DFT results

When SrPbHf2O6 (space group Amm2) (-2.4% uniaxial strain along [010]) is calculated with DFT-PBE, the calculated direct band gap is 3.519 eV. In experiments on YN (Fm-3m), the smallest direct gap is 1.45 eV (powder, optical absorption edge). When YN (space group P63/mmc) is calculated with r2SCAN+SOC, the calculated direct band gap is 1.368 eV. We ran DFT (LDA) on AlGa2InS6 (space group R3) and found that its calculated direct band gap is 1.210 eV. We ran DFT-PBE on YPb2TaO6 (space group P4/mmm) (at 4 GPa) and found that its calculated direct band gap is 1.606 eV. We ran HSE06@PBE on Na2O (space group Fm-3m) (+2.4% biaxial strain in the (110) plane, other dimensions held) and found that its calculated direct band gap is 3.282 eV. We ran HSE06@PBE on MgCaLi2P2O8 (space group P-3) and found that its calculated direct band gap is 7.424 eV. When Ga3PAs2 (space group P3m1) (+1% biaxial strain in the (0001) plane) is calculated with GW (G0W0 from PBEsol), the calculated direct band gap is 1.039 eV. We ran DFT-HSE06 on SnCdO2 (space group P4/nmm) and found that its calculated direct band gap is 1.842 eV.